Measurements on Ta2O5 (Pmmm) find a volume of 12.73 Å³/atom (diffraction). PBEsol predicts that Ta2O5 in Cmmm has an average volume per atom of 13.8 A^3/atom.
PBEsol predicts that Cd$_3$Mg$_4$S$_4$Se$_3$ in R3m (+2.4% biaxial strain in the (11-20) plane) has a strain component in the direction normal to (11$\bar{2}$0) of -2.209 %.
PBE predicts that half-Heusler YNiBi has a lowest zone-center optical phonon frequency (negative if imaginary) of 143.1 cm-1.
When unstrained LiH (Fm-3m) is measured, the electronic permittivity is 3.6 (low temperature). PBE gives NaCl-type LiH (+2% uniaxial strain along [111]) a lowest zone-center optical phonon frequency (negative if imaginary) of 568.8 cm-1 and a mean clamped-ion dielectric constant of 4.357.
PET-OMat-S (machine-learned potential) predicts that ordered Mo$_{0.5}$W$_{0.5}$N in P$\bar{6}$m2 (+2% biaxial strain in the (0001) plane) has a ΔE vs. the undeformed cell of 12.98 meV per atom and an average in-plane normal stress (+ tensile, − compressive) of 9.742 GPa.
As measured, FeSi (FeSi type, P213) has a formation enthalpy of -19.2 kcal/mol. MACE-MPA-0 (machine-learned potential) gives FeSi in Fm$\bar{3}$m (remark: not the ground state) a heat of formation of 0.21 eV per atom.
PBEsol predicts that Al8C3Sn3 in C2/m has an average volume per atom of 17.4 A^3/atom.
Experiment gives GaAs (F-43m) a Knoop hardness of 750 kgf/mm² (cubic, 298 K), a longitudinal speed of sound of 5.24 km/s, a transverse speed of sound of 3.35 km/s (single crystal, 300 K, piezoelectrically active shear mode) and a Debye temperature of 344 K (zincblende, 300 K). PET-OMat-S (machine-learned potential) gives zinc-blende GaAs in F-43m an empirically estimated Vickers hardness of 5.781 GPa, a polycrystalline longitudinal sound velocity of 4.672 km/s, an isotropic aggregate V$_S$ of 2.756 km/s and a Debye temperature derived from elastic moduli of 316.0 K.
revPBE predicts that Ba3ZrHf2O9 in P4/mmm (-1.5% uniaxial strain along [001]) has an effective mass of electrons of 0.49 mₑ.
PBE predicts that ordered HgS$_{0.5}$Se$_{0.5}$ in R3m (remark: without LO-TO splitting) has a highest phonon wavenumber at q = 0 (without LO–TO splitting) of 226 cm-1.
PBE gives rutile HfO$_2$ in P4$_2$/mnm (remark: doubtful) a single-crystal elastic constant C12 of 179.1 GPa.
rev-vdW-DF2 predicts that Si$_3$C$_2$ in R3m (-4.5% biaxial strain in the (0001) plane, other dimensions held) has a calculated band gap of 0.00 eV.
PBE gives Mg$_2$Cd$_4$ZnHgTe$_8$ in Imm2 (-1% biaxial strain in the (001) plane) a unit-cell edge length a of 9.157 Å, a lattice parameter b of 9.163 Å, a c of 13.23 Å, a volumetric mass density of 5.339 g/cm3, an average nearest-neighbor distance of 2.785 Å and a smallest first-neighbour distance of tellurium of 2.712 Å.
PBEsol predicts that YTaO$_4$ in P2$_1$ has a hole effective mass (harmonic mean over directions) of 1.883 mₑ.
rev-vdW-DF2 gives WMo$_3$S$_2$Te$_6$ in Imm2 (-2.25% uniaxial strain along [100]) a longest S bond length in the first coordination shell of 2.441 Å and a strain averaged over the two transverse directions of 0.466 %.
r2SCAN gives AlGaHfMoO8 in Cm (+1.2% biaxial strain in the (010) plane) a ΔE vs. the undeformed cell of 3.510 meV per atom and an average in-plane normal stress (+ tensile, − compressive) of 3.910 GPa.
PET-MAD-S 1.6+D3(BJ) (machine-learned potential) predicts that Se in P3$_1$21 (-1% biaxial strain in the (0001) plane) (remark: doubtful: it relaxed to a cell whose proportions differ from the given one's by over 8%) has a ΔE vs. the undeformed cell of 0.299 meV per atom and an average in-plane normal stress (+ tensile, − compressive) of -0.182 GPa.
Experiment gives InSb (ZnS type, F-43m) a band gap of 0.17 eV (298 K). LDA predicts that InSb in R$\bar{3}$m has a calculated band gap of 0.00 eV.
rVV10 predicts that GeBi$_2$Ga$_2$Te$_7$ in P$\bar{3}$m1 has a mean density of states in a window of roughly ±0.4 eV centred on E$_F$ of 0.374 states/eV per atom, a single-crystal elastic constant C11 of 46.11 GPa, a single-crystal elastic constant C12 of 39.73 GPa, a single-crystal elastic constant C13 of 24.00 GPa, a single-crystal elastic constant C33 of 40.08 GPa and a single-crystal elastic constant C44 of 5.15 GPa.
PET-MAD-S 1.6+D3(BJ) (machine-learned potential) predicts that CaF2 in Pmc21 has a ΔE (vs. Pnma phase) of 183.1 meV per atom.
PBE predicts that Pt$_4$B$_3$ in C2/c has a mean density of states in a window of roughly ±0.4 eV centred on E$_F$ of 0.227 states/eV per atom.
PBE gives ordered Si$_{0.5}$Ge$_{0.5}$ in R$\bar{3}$m a bulk modulus K of 74 GPa.
PBEsol gives GaScO$_3$ in P3m1 an average volume per atom of 11.0 A^3/atom.
r2SCAN predicts that fluorite-type NiSi$_2$ (-0.75% uniaxial strain along [110]) has a calculated band gap of 0.00 eV.
Experimentally, MgSiO3 (enstatite, Pbca) has a band gap of 8.8 eV (300 K, normal-incidence specular reflectance). TPSS predicts that akimotoite (MgSiO$_3$) in R$\bar{3}$ has a calculated band gap of 6.14 eV.
PBE predicts that TiNbAl$_4$ in Amm2 has a volumetric mass density of 4.201 g/cm3, an average nearest-neighbor distance of 2.730 Å, a unit-cell edge length a of 3.792 Å, a lattice parameter b of 3.924 Å, a c of 13.21 Å and a mean first-shell distance at the Al site of 2.795 Å.
PBEsol gives a sheet of CdI$_2$ an electron affinity χ of 3.83 eV.
MACE-MPA-0 (machine-learned potential) predicts that CsAgGe$_2$Cl$_6$ in P4/mmm has an average volume per atom of 28.4 A^3/atom.
SevenNet-l3i5 (machine-learned potential) predicts that Zr3Mo2VN6 in P3m1 has a heat of formation of -0.92 eV per atom.
PET-MAD-S 1.6 (machine-learned potential) gives NbMoTi2Si4 in Pmm2 (remark: doubtful: it relaxed to a cell whose proportions differ from the given one's by over 8%) a lowest zone-center optical phonon frequency (negative if imaginary) of 134.4 cm-1.
Experimentally, Fe (Im-3m) has a saturation moment per atom of 2.2 μB (bcc, 0 K). LDA predicts that ferrite (Fe) has a magnetization M of 2.07 μ_B/atom.
PBE gives NaFeO$_2$ in C2/m (-1.5% biaxial strain in the (001) plane) a longest O bond length in the first coordination shell of 2.094 Å and a strain component in the direction normal to (001) of 0.802 %.